Computed values

Task: estimate the DFT (r2SCAN) result for B2 RuAl (Pm-3m).
Answer: average volume per atom 13.3 A^3/atom
When it is measured, the volume is 13.39 Å³/atom (diffraction).

Q: What does DFT-PBEsol give for tetragonal Sr4MgZr3O10 (I-4m2)?
A: The enthalpy of formation is -2.96 eV atom⁻¹.